Crystal	Space group	Case	experimental value	Functional	Result
tetragonal perovskite SrRuO3	I4/mcm	-	SrRuO3 (Pnma): ordered moment 1.4 μB (for Ru, neutron powder diffraction)	BLYP	near-Fermi-level density of states (DOS, window half-width ≈ 0.4 eV) 0.539 states/eV per atom; near-E_F spin polarization -18.04 %; maximum spin magnetic moment on a single atom 1.135 Bohr magnetons
La2Ni4GeP3	P-4m2	-	-	r2SCAN	near-Fermi-level density of states (DOS, window half-width ≈ 0.4 eV) 0.523 states/eV per atom
RhCu2Al4	Cmmm	neutral Al-on-Rh antisite, 42-atom cell	-	PBEsol	near-Fermi-level density of states (DOS, window half-width ≈ 0.4 eV) 0.204 states/eV per atom
ordered Zr0.5Ti0.5TaN2	Pmm2	neutral V_N center (next to 3 Ta, 1 Ti and 2 Zr), 32-atom supercell	-	HSE06	near-Fermi-level density of states (DOS, window half-width ≈ 0.4 eV) 0.280 states/eV per atom